DFT results

At the HSE06 hybrid DFT level, KS (space group P63/mmc) shows a calculated min. direct gap of 2.705 eV.
At the DFT (PBEsol) level, PbZr3O4Cl6 (space group Fm-3m) (at 12 GPa) shows a calculated min. direct gap of 1.890 eV.
According to DFT (PBEsol), Li5F3Cl2 (space group R-3m) (at 6 GPa) has a calculated min. direct gap of 4.761 eV.
At the r2SCAN meta-GGA level, AcBr3 (space group P63/m) shows a calculated min. direct gap of 4.623 eV.
At the r²SCAN+rVV10 level, tetragonal PZT 50/50 (Pb2ZrTiO6) (space group P4/mmm, #123) shows a calculated min. direct gap of 1.985 eV.
According to HSE06@PBE, monoclinic Ga4CaO7 (space group C2/c, #15) has a calculated min. direct gap of 4.163 eV.
According to PBE+D3(BJ), W3MoSe6Te2 (space group P3m1) (-1.5% biaxial strain in the (0001) plane) has a calculated min. direct gap of 1.310 eV.
According to revPBE+D3, aluminum nitride (AlN) (ε_[11-20] = -3%, uniaxial) has a calculated min. direct gap of 4.352 eV. Experimentally, unstrained AlN (P63mc) has a band gap of 5.9 eV.
According to DFT (PBEsol), w-BN (space group P63mc) has a calculated min. direct gap of 8.200 eV. When BN (hexagonal (layered), P63/mmc) is measured, the smallest direct gap is 6.42 eV (film, 300 K, photocurrent excitation spectroscopy).
According to PBE0@PBE, monoclinic Al2InN3 (space group Cm, #8) has a calculated min. direct gap of 3.558 eV.
At the DFT (PBEsol) level, tetragonal SnZrSr2O6 (space group P4/mmm, #123) shows a calculated min. direct gap of 4.008 eV.
At the DFT (PBEsol) level, trigonal TiSi3C4 (space group P3m1, #156) (at a pressure of 1.5 GPa) shows a calculated min. direct gap of 1.362 eV.
According to DFT-LDA, rhombohedral TaGaC2 (space group R3m, #160) has a calculated min. direct gap of 1.509 eV.
According to DFT (PBE), rutile ferrous fluoride (space group P42/mnm, #136) (+2% [100] uniaxial strain, lateral dimensions fixed) has a calculated min. direct gap of 0.362 eV.
According to HSE06@PBE, a nanosheet of In2NCl has a calculated min. direct gap of 1.695 eV.
At the HSE06@PBE level, rhombohedral GeSi2N4 (space group R3m, #160) (at a pressure of 4 GPa) shows a calculated min. direct gap of 4.041 eV.
At the PBE0 level, orthorhombic AlGaPSb (space group Pmm2, #25) (remark: doubtful: the step to a band edge, which was taken from another method's bands, may not hold here) shows a calculated min. direct gap of 1.612 eV.
At the RPBE level, rhombohedral KSbO2 (space group R-3m, #166) shows a calculated min. direct gap of 1.398 eV.
At the HSE06@PBE level, monoclinic Ga2PAs (space group Cm, #8) (+3% biaxial strain parallel to (001)) shows a calculated min. direct gap of 1.061 eV. Experimentally, GaP0.5As0.5 (alloy, F-43m) has a smallest direct gap of 2.04 eV (polycrystal, 1e+17 carriers per cm³, 300 K, electroreflectance).
According to DFT (PBEsol), rhombohedral lanthanum gallate (fixed LaTiO3 cell) has a calculated min. direct gap of 3.551 eV. In experiments on unstrained LaGaO3 (orthorhombic perovskite, Pnma), the band gap is 4.4 eV.
At the r²SCAN0 level, monoclinic manganese phosphorus triselenide (MnPSe3) (space group C2/m, #12) shows a calculated min. direct gap of 3.035 eV and a max. atomic spin moment m_s of 4.508 Bohr magnetons. Measurements on MnPSe3 (R-3) find a band gap of 2.29 eV (295 K, optical transmission) and an ordered moment of 3.6 μB (for Mn, 1.5 K, neutron powder diffraction).
According to HSE06 hybrid DFT, rhombohedral In4PAs3 (space group R3m, #160) has a calculated min. direct gap of 0.576 eV.
At the PBEsol0 level, orthorhombic TiLi8GeO8 (space group Amm2, #38) (fixed Li8SiGeO8 cell) shows a calculated min. direct gap of 7.103 eV.
At the AM05 level, Zn2SSe (space group P3m1) (+1% biaxial strain in the (0001) plane) shows a calculated min. direct gap of 1.736 eV.